DFT results

MACE-MPA-0 (machine-learned potential) run on GeO4Sn (Cmmm) finished: volume = 11.1 Å³ per atom
DFT (PBEsol) run on AlB2-type magnesium diboride, P = 5 GPa finished: change in volume = -3.143 %
GFN1-xTB (tight binding) run on zinc-blende boron phosphide (F-43m), (001) biaxial strain, ε = +3% finished: volume = 12.5 Å³ per atom [experiment: unstrained BP (F-43m): volume 11.77 Å³/atom (diffraction)]
DFT (PBEsol) run on stishovite (silica), P = 16 GPa finished: hole mass (harmonic mean over directions) = 1.174 m_e, shear modulus (Hill average) = 226.5 GPa, Young's modulus (Hill average) = 563.8 GPa, elastic constant C11 = 502.8 GPa, elastic constant C12 = 309.5 GPa [experiment: SiO2 (P42/mnm) at ambient pressure: shear modulus 220 GPa (ultrasonic sound velocities); SiO2 (stishovite (rutile structure), P42/mnm) at ambient pressure: C11 453 GPa (298 K); SiO2 (stishovite, P42/mnm) at ambient pressure: Young's modulus 536.2 GPa, C12 207 GPa (Brillouin scattering)]